Q: What does PBEsol give for VRuN₂ (space group No. 187)?
A: The resistivity times mean free path, ρλ (in the basal plane) is 7.557 10⁻¹⁶ Ω m² and the resistivity times mean free path, ρλ (along c) is 6.496 10⁻¹⁶ Ω m².

Task: estimate the PBEsol result for CaCAs₂ (space group No. 166).
Answer: lowest optical phonon at the zone centre (negative if imaginary) 89.23 cm⁻¹

Task: estimate the PBEsol result for Bi2O2Se (space group I4/mmm) (+2.25% biaxial strain in the (001) plane, other dimensions held).
Answer: energy relative to the unstrained cell 12.40 meV/atom and mean in-plane stress, positive in tension 4.855 GPa

Q: What does vdW-DF-C09 give for beta-NaN₃ (initial symmetry R3̄m)?
A: The elastic constant C44 is -8.02 GPa.

Task: estimate the GFN1-xTB (tight binding) result for zincblende Si₀.₅Ge₀.₅ (biaxial ε_∥ = +0.5%, (001) plane) (remark: doubtful: the gap is so narrow that the bands may be inverted).
Answer: hole mass (harmonic mean over directions) 0.207 m_e

Q: What does PET-MAD-S 1.6+D3(BJ) (machine-learned potential) give for cubic perovskite MgRbF₃?
A: The volume is 13.2 Å³/atom.

Q: What does optB86b-vdW give for RuWHfC (space group No. 187) (at the lattice parameters of HfWAlC)?
A: The density of states within about 0.2 eV of the Fermi level is 0.531 states/eV per atom.

Task: estimate the vdW-DF-cx result for ordered Ge₀.₇₅Si₀.₂₅ (space group No. 115).
Answer: volume 22.6 Å³/atom

Q: What does AM05 give for Sc2AlN3 (space group P3m1) (remark: doubtful)?
A: The hole mass (harmonic mean over directions) is 2.641 m_e.

Task: estimate the PBE+D3 result for ordered Ga₀.₂₅Al₀.₇₅N (space group No. 121) (remark: doubtful).
Answer: mean electron mass 0.39 m_e

Task: estimate the PW91 result for NbV₃N₄ (space group No. 123).
Answer: density of states within about 0.2 eV of the Fermi level 0.795 states/eV per atom

Q: What does r2SCAN+D3(BJ) give for zinc-blende HgSe (space group F-43m) (at 8 GPa)?
A: The volume is 26.1 Å³/atom.
In the lab, HgSe (F-43m) at ambient pressure shows a volume of 28.07 Å³/atom (diffraction).

Task: estimate the PBEsol result for MoSrS₄ (space group No. 88).
Answer: bulk modulus 38 GPa

Q: What does PBEsol give for hexagonal close-packed Li (uniaxially strained by -3% along [0001])?
A: The density is 0.577 g/cm³.
When unstrained Li (hcp, P63/mmc) is measured, the density is 0.544 g/cm³ (78 K, X-ray diffraction).

Task: estimate the PBEsol result for TiP-type ZrAs (space group P63/mmc) (+2% biaxial strain in the (0001) plane).
Answer: strain normal to the (0001) plane -1.812 %

Q: What does PBEsol give for KNO₃ (space group No. 160) (P = 8 GPa)?
A: The change in volume is -24.08 %.

Task: estimate the HSE06 result for GaSc₂N₃ (space group No. 164).
Answer: theoretical smallest direct gap 3.212 eV

Task: estimate the PBE result for ordered YSe₀.₅S₀.₅ (space group No. 123).
Answer: density of states within about 0.4 eV of the Fermi level 0.440 states/eV per atom

Q: What does PET-OMat-S (machine-learned potential) give for IrRuSi₂ (space group No. 123)?
A: The lowest optical phonon at the zone centre (negative if imaginary) is 93.85 cm⁻¹.

Q: What does PBE give for AlB2-type NbB₂ (space group No. 191) (P = 2 GPa)?
A: The density of states within about 0.2 eV of the Fermi level is 0.349 states/eV per atom and the mean Fermi velocity is 8.095 10⁵ m/s.

Task: estimate the PBEsol on HSE06 bands+SOC result for wurtzite BP (remark: doubtful).
Answer: hole mobility at 300 K (in the basal plane) 2085 cm²/(V s), hole mobility at 300 K (in the strained plane, on average) 1862 cm²/(V s) and hole mobility at 300 K (normal to the strained plane) 2085 cm²/(V s)
Experiment gives BP (F-43m) a hole mobility of 500 cm²/(V s) (1e+18 carriers per cm³, 295 K) and a hole mobility of 70 cm²/(V s) (300 K).

Q: What does r2SCAN give for CrB-type CaSi (P = 8 GPa) (remark: doubtful)?
A: The mean Fermi velocity is 3.589 10⁵ m/s.

Task: estimate the HSE06@PBE result for cristobalite-type BPO₄ (space group No. 82).
Answer: theoretical smallest direct gap 9.792 eV

Task: estimate the PBE result for MoVCSi (space group No. 156).
Answer: density of states within about 0.2 eV of the Fermi level 0.742 states/eV per atom and mean Fermi velocity 2.496 10⁵ m/s